{"formula": "VGe2", "sg": "No. 139", "case": "+3.6% shear deformation between [001] and [110]", "xc": "r2SCAN", "density of states within about 0.2 eV of the Fermi level [states/eV per atom]": 0.411, "mean Fermi velocity [10⁵ m/s]": 5.122, "energy relative to the unstrained cell [meV/atom]": 9.067, "shear stress [GPa]": 5.533}
{"formula": "LiMgBO3", "sg": "No. 2", "xc": "HSE06+BSE", "binding energy of the lowest direct exciton [eV]": 0.976, "refractive index at 589 nm with excitons": 1.706}
{"formula": "ordered Zr0.5Ti0.5Se1.5Te0.5", "sg": "No. 156", "xc": "rVV10", "density of states within about 0.2 eV of the Fermi level [states/eV per atom]": 0.277, "shear modulus (Hill average) [GPa]": 20.99, "Young's modulus (Hill average) [GPa]": 52.28, "elastic constant C11 [GPa]": 94.69, "elastic constant C12 [GPa]": 23.03, "elastic constant C13 [GPa]": 12.96}
{"formula": "Zr2Ga", "sg": "I4/mcm", "xc": "LAK", "remark": "doubtful: it includes the strain energy of another functional's geometry", "formation energy [eV per atom]": -0.51, "measured": "formation enthalpy -160.2 kJ/mol (powder, high-temperature direct synthesis calorimetry)"}
{"formula": "BeZn2CdS4", "sg": "No. 111", "case": "using the BeZn2CdSe4 cell parameters", "xc": "LDA", "computed smallest direct gap [eV]": 1.401}
{"formula": "ZnNiSb2", "sg": "No. 164", "case": "using the AuNiSb2 cell parameters", "xc": "PBEsol", "resistivity times mean free path, ρλ (in the basal plane) [10⁻¹⁶ Ω m²]": 13.64, "resistivity times mean free path, ρλ (along c) [10⁻¹⁶ Ω m²]": 13.34}
{"formula": "NbSi", "sg": "No. 198", "xc": "OFR2", "density of states within about 0.2 eV of the Fermi level [states/eV per atom]": 0.497}
{"formula": "ScTiB4", "sg": "No. 71", "xc": "HSE06", "density of states within about 0.2 eV of the Fermi level [states/eV per atom]": 0.170}
{"formula": "LiIO3", "sg": "No. 31", "xc": "evGW0@r2SCAN", "onset of strong absorption (10 per μm) [eV]": 5.483, "reflectance at 589 nm [%]": 10.11, "refractive index at 589 nm": 1.932, "extinction coefficient at 589 nm": 0.000, "refractive index at 193 nm": 2.427, "extinction coefficient at 193 nm": 0.603, "measured": "LiIO3 (P63): refractive index 1.86 (single crystal)"}
{"formula": "Ca2AuN", "sg": "No. 160", "xc": "LDA", "volume [Å³ per atom]": 18.7, "measured": "Ca2AuN (Cmcm): volume 19.89 Å³/atom (diffraction)"}
{"formula": "ZrTaMo2Ge2", "sg": "No. 99", "xc": "PET-OMat-S (machine-learned potential)", "formation energy [eV per atom]": -0.34}
{"formula": "TaRu2", "sg": "No. 65", "xc": "HSE12", "remark": "without LO-TO splitting", "highest zone-center phonon [cm⁻¹]": 244}